When InMnO3 (hexagonal ferroelectric P6_3cm, P63cm) at ambient pressure is measured, the highest zone-centre phonon is 680 cm⁻¹ (10 K, polarised Raman spectroscopy). We ran DFT-PBEsol on InMnO3 (space group P63/mmc) (at 3 GPa) (remark: without LO-TO splitting) and found that its highest zone-center phonon frequency is 700 cm⁻¹.